Task: estimate the DFT (PBEsol) result for WIr8 (space group I4/mmm).
Answer: volume 14.2 Å³ per atom

Task: estimate the r2SCAN meta-GGA result for HfZrCN (space group P3m1).
Answer: volume 12.3 Å³ per atom

Q: What does DFT (PBEsol) give for AlB2-type chromium diboride?
A: The volume is 7.4 Å³ per atom.
Experimentally, it has a volume of 7.82 Å³/atom (diffraction).

Task: estimate the DFT (PBEsol) result for V2PdAu5 (space group I4/mmm).
Answer: volume 16.1 Å³ per atom

Q: What does r²SCAN+rVV10 give for Ba2ScO4 (space group I4/mmm)?
A: The volume is 16.3 Å³ per atom.

Task: estimate the r²SCAN+SOC result for BaRh2Ge2 (space group I4/mmm).
Answer: volume 21.4 Å³ per atom

Q: What does r2SCAN meta-GGA give for MoWIr2Rh6Ni6 (space group I-42m)?
A: The volume is 12.9 Å³ per atom.

Task: estimate the vdW-DF-cx result for Rb2Na2Cd2TeSe3 (space group Pm).
Answer: volume 31.5 Å³ per atom

Task: estimate the rev-vdW-DF2 result for BiSbS4 (space group Cm).
Answer: volume 23.6 Å³ per atom

Task: estimate the DFT (PBEsol) result for KNa2P (space group Fm-3m).
Answer: volume 22.9 Å³ per atom

Task: estimate the r²SCAN+rVV10 result for SnSbSe3 (space group R-3).
Answer: volume 28.5 Å³ per atom

Q: What does SevenNet-0 (machine-learned potential) give for LaPt4Ga6 (space group P-6m2)?
A: The volume is 17.8 Å³ per atom.

Task: estimate the PET-OMat-S (machine-learned potential) result for Zr8Si (space group I4/mmm).
Answer: volume 21.7 Å³ per atom

Q: What does MACE-MPA-0 (machine-learned potential) give for GdY2Zn6Al6 (space group Fmmm)?
A: The volume is 18.7 Å³ per atom.

Q: What does r2SCAN meta-GGA give for Mg2ScZn (space group I4/mmm)?
A: The volume is 20.2 Å³ per atom.

Task: estimate the DFT (PBEsol) result for V3WCo4Ge4 (space group Pm).
Answer: volume 12.6 Å³ per atom